{"compound": "Ca2HfTiO6", "space_group": "I4/m", "system": "pressure: 3 GPa", "method": "HSE", "remark": "doubtful", "average electron effective mass [m0]": 0.91}
{"compound": "La4Y3AlO12", "space_group": "P-1", "system": "under biaxial strain of +2.4% in the (100) plane, other dimensions fixed", "method": "r²SCAN", "nearest-neighbor distance averaged over all atoms [Å]": 2.191, "shortest center-to-vertex distance in the Al coordination polyhedron [Å]": 1.968, "longest Al bond length in the first coordination shell [Å]": 2.085}
{"compound": "titanium monosilicide", "space_group": "Cmmm", "system": "[001] axis strained uniaxially by +1%", "method": "SG4", "remark": "without LO-TO splitting", "highest phonon wavenumber at q = 0 (without LO–TO splitting) [1/cm]": 361}
{"compound": "CoAsS", "space_group": "Pmn21", "system": "started as P21", "method": "GGA-PBEsol", "D(E) averaged from about 0.2 eV below to about 0.2 eV above E_F [states/eV per atom]": 0.087, "relative energy vs. the Pca21 polymorph [meV atom⁻¹]": 9.83}
{"compound": "Cu2CdGeTe4", "space_group": "Ama2", "method": "HSE", "computed direct band gap [eV]": 0.440}
{"compound": "Hg2SnGeAs3P", "space_group": "P1", "method": "r²SCAN", "formation energy per atom [eV/atom]": -0.01}
{"compound": "Sr2Ir", "space_group": "I4/mcm", "method": "PET-OMAD-S (machine-learned potential)", "elastic Debye temperature θ_D [K]": 200.3}
{"compound": "MnPt4CoNi3", "space_group": "Imm2", "method": "r²SCAN", "volume [Å³ per atom]": 13.3}
{"compound": "CsLaSn2O6", "space_group": "P4/mmm", "system": "-1.5% uniaxial strain along [001], other dimensions held", "method": "r²SCAN", "computed direct band gap [eV]": 2.300}
{"compound": "VPtS3Se", "space_group": "P3m1", "system": "↑↓↑↓ spin stacking of (10-10) planes", "method": "rev-vdW-DF2", "volume [Å³ per atom]": 18.9}
{"compound": "Sc4InGaN2", "space_group": "P-6m2", "method": "RPA@PBEsol", "remark": "doubtful: it includes the strain energy of another functional's geometry", "formation energy per atom [eV/atom]": -1.25}
{"compound": "B2 CoGa", "space_group": "Pm-3m", "method": "OFR2", "volume [Å³ per atom]": 11.3, "experimental value": "volume = 11.92 Å³/atom (diffraction)"}